First-principles data

Crystal & Functional & Static dielectric constant & experimental value \\
\hline
iridarsenite (iridium diarsenide) & r2SCAN & 24.5 & - \\
kyawthuite (bismuth antimonate) & HSE06 & 18.4 & static permittivity = 20.1 (powder, dielectric measurement at 1 MHz) \\